{"compound": "Y5Ga3Ge", "space_group": "Cm", "method": "r2SCAN meta-GGA", "volume [Å³/atom]": 24.5}
{"compound": "In2Bi3Sb", "space_group": "P-6m2", "method": "PET-OMat-S (machine-learned potential)", "volume [Å³/atom]": 31.5}
{"compound": "Sn4GeS4Se6", "space_group": "Cm", "method": "rVV10", "volume [Å³/atom]": 25.1}
{"compound": "AuSb", "space_group": "Pnma", "method": "r2SCAN meta-GGA", "remark": "doubtful", "volume [Å³/atom]": 23.1}
{"compound": "orthorhombic CaNbO3", "method": "SevenNet-0 (machine-learned potential)", "volume [Å³/atom]": 12.7}
{"compound": "CoAu2Zn5", "space_group": "I4/mmm", "method": "PET-OMat-S (machine-learned potential)", "volume [Å³/atom]": 14.7}
{"compound": "Ti4CrGe3", "space_group": "I4/mcm", "method": "r2SCAN meta-GGA", "volume [Å³/atom]": 15.0}
{"compound": "W2MoCrC4", "space_group": "P-62m", "method": "DFT (PBEsol)", "volume [Å³/atom]": 9.8}
{"compound": "Cs2UBr6", "space_group": "Fm-3m", "method": "DFT (PBEsol)", "volume [Å³/atom]": 37.0}
{"compound": "Y4Sc3", "space_group": "I4/mmm", "method": "DFT (PBEsol)", "volume [Å³/atom]": 27.6}
{"compound": "CoRh3Pt2Al8", "space_group": "Cm", "method": "SevenNet-l3i5 (machine-learned potential)", "volume [Å³/atom]": 14.7}
{"compound": "Rh2Sn", "space_group": "Pnma", "lab value": "volume 15.94 Å³/atom (diffraction)", "method": "MACE-MPA-0 (machine-learned potential)", "volume [Å³/atom]": 16.0}
{"compound": "Pt12SnPb3", "space_group": "Im-3m", "method": "DFT (PBEsol)", "volume [Å³/atom]": 16.6}
{"compound": "La5Ag4Zn", "space_group": "P4/mmm", "method": "r2SCAN meta-GGA", "volume [Å³/atom]": 27.5}
{"compound": "RhPd5Au3", "space_group": "Imm2", "method": "DFT (PBEsol)", "volume [Å³/atom]": 15.2}
{"compound": "AlB2N3", "space_group": "P63/mcm", "method": "rVV10", "volume [Å³/atom]": 11.3}